DFT results

PBE+rVV10L gives HfTiMo$_2$C$_4$ in C2/m (-3% uniaxial strain along [010]) a density of states within about 0.2 eV of the Fermi energy of 0.273 states/eV per atom. AM05 gives MnNiAlSn in F$\bar{4}$3m (on the lattice of MnNiGaSn) a density of states within about 0.2 eV of the Fermi energy of 0.721 states/eV per atom, a Fermi-surface average of v$_F$ of 2.872 10⁵ m/s, a spin polarization P close to the Fermi level of -63.18 % and a highest spin moment of any atom of 3.263 Bohr magnetons. GGA-PBE predicts that Hf$_3$CN$_2$ in Immm (on the lattice of Ti3CN2) has a density of states within about 0.2 eV of the Fermi energy of 0.218 states/eV per atom. WC gives Au$_3$Cd in Fm$\bar{3}$m a density of states within about 0.2 eV of the Fermi energy of 0.280 states/eV per atom and a Fermi-surface average of v$_F$ of 13.82 10⁵ m/s. GGA-PBEsol predicts that V2HfSi in Fm-3m (+1% uniaxial strain along [001]) (remark: doubtful) has a density of states within about 0.2 eV of the Fermi energy of 0.963 states/eV per atom, a Fermi-surface average of v$_F$ of 1.886 10⁵ m/s, a strain energy of 0.150 meV/atom and a tension-positive uniaxial stress of 0.407 GPa. DFT-LDA gives ordered AlAs$_{0.5}$Sb$_{0.5}$ in P4/mmm a density of states within about 0.2 eV of the Fermi energy of 0.527 states/eV per atom. SCAN predicts that TiNbRu$_4$IrAl$_3$ in Amm2 has a density of states within about 0.2 eV of the Fermi energy of 0.319 states/eV per atom. GGA-PBEsol predicts that FeMnSSe in R3m (-2.4% biaxial strain in the (10-10) plane) has a density of states within about 0.2 eV of the Fermi energy of 0.528 states/eV per atom, a Fermi-surface average of v$_F$ of 3.045 10⁵ m/s, a spin polarization P close to the Fermi level of 36.21 %, a highest spin moment of any atom of 3.260 Bohr magnetons, a strain energy of 9.571 meV/atom and a ⟨σ$_∥$⟩ (tension positive) of -4.433 GPa. r²SCAN gives HfNb$_3$CN$_3$ in Amm2 a density of states within about 0.2 eV of the Fermi energy of 0.281 states/eV per atom. GGA-PBEsol gives ordered NiGe$_{0.5}$Si$_{0.5}$ in Pmm2 (+2.4% uniaxial strain along [001]) a density of states within about 0.2 eV of the Fermi energy of 0.319 states/eV per atom, a Fermi-surface average of v$_F$ of 5.963 10⁵ m/s and a tension-positive uniaxial stress of 6.246 GPa. r²SCAN predicts that Hf$_2$TiCN$_2$ in Imm2 (+1.5% biaxial strain in the (001) plane) has a density of states within about 0.2 eV of the Fermi energy of 0.314 states/eV per atom, a strain energy of 8.799 meV/atom and a ⟨σ$_∥$⟩ (tension positive) of 8.485 GPa. GFN1-xTB (tight binding) predicts that ZrSi$_3$C$_4$ in Pmm2 (on the lattice of GeSi3C4) has a density of states within about 0.2 eV of the Fermi energy of 0.217 states/eV per atom. r2SCAN+rVV10 predicts that VS$_2$ in P$\bar{3}$m1 has a density of states within about 0.2 eV of the Fermi energy of 0.734 states/eV per atom and a Fermi-surface average of v$_F$ of 3.077 10⁵ m/s. GGA-PBEsol predicts that Au2HgInSn in P-6m2 has a density of states within about 0.2 eV of the Fermi energy of 0.379 states/eV per atom. DFT-LDA predicts that ZrTiGe2 in P4/mmm has a density of states within about 0.2 eV of the Fermi energy of 0.285 states/eV per atom, a Hill shear modulus of 41.09 GPa, an E$_{VRH}$ of 111.1 GPa and a total-energy difference E − E_P$\bar{6}$m2 of 48.95 meV/atom. RPBE predicts that NiSiC in F$\bar{4}$3m has a density of states within about 0.2 eV of the Fermi energy of 0.288 states/eV per atom and a Fermi-surface average of v$_F$ of 4.814 10⁵ m/s. WC gives Sr$_2$PbNbO$_6$ in P4/mmm (on the lattice of Sr2TiNbO6) a density of states within about 0.2 eV of the Fermi energy of 0.240 states/eV per atom. GGA-PBE predicts that half-Heusler NiMnSb in F-43m (at 5 GPa) has a density of states within about 0.2 eV of the Fermi energy of 0.244 states/eV per atom, a Fermi-surface average of v$_F$ of 8.100 10⁵ m/s, a spin polarization P close to the Fermi level of 85.12 % and a highest spin moment of any atom of 3.499 Bohr magnetons. Experimentally, NiMnSb (F-43m) at ambient pressure has an ordered moment of 3.85 μB (for Mn, XMCD sum rules). GGA-PBE gives Ba2FeSnO6 in P4/mmm, no. 123 (under uniaxial strain of -1.5% in the [001] direction) (remark: doubtful) a density of states within about 0.2 eV of the Fermi energy of 0.091 states/eV per atom and a spin polarization P close to the Fermi level of 17.17 %. GGA-PBE predicts that PdNiSi$_2$ in Pmn2$_1$ (+2.4% uniaxial strain along [010]) has a density of states within about 0.2 eV of the Fermi energy of 0.276 states/eV per atom. GGA-PBEsol gives RuTaO4 in Cmmm (at 5 GPa) a density of states within about 0.2 eV of the Fermi energy of 0.609 states/eV per atom and a highest spin moment of any atom of 0.000 Bohr magnetons. WC gives ZrN in P6$_3$/mmc (+1.6% biaxial strain in the (0001) plane) a density of states within about 0.2 eV of the Fermi energy of 0.255 states/eV per atom. WC gives Ti$_4$CrN$_5$ in R$\bar{3}$m a density of states within about 0.2 eV of the Fermi energy of 0.434 states/eV per atom, a spin polarization P close to the Fermi level of -1.83 % and a highest spin moment of any atom of 1.960 Bohr magnetons. GGA-PBE predicts that HfZrN in Cmmm (on the lattice of HfTiN) has a density of states within about 0.2 eV of the Fermi energy of 0.470 states/eV per atom.